First-principles data

HSE06 gives cubic SrCl2 (CaF2-type starting structure) a theoretical band gap of 6.76 eV. Experiment gives it a band gap of 7.5 eV (Cl K and L2).
MACE-MPA-0 (machine-learned potential) gives TaNbMo2Al12 [Pmmm] (-1.2% uniaxial strain along [100]) an atomic volume of 14.9 A^3/atom.
r2SCAN predicts that a two-dimensional structure of WMoS4 has an ionization potential (IP) of 6.01 eV.
PBE+D3(BJ) predicts that Mo2Se3Te [P3m1] (+0.5% biaxial strain in the (0001) plane) (remark: without LO-TO splitting) has a highest phonon wavenumber at q = 0 (without LO–TO splitting) of 341 cm⁻¹.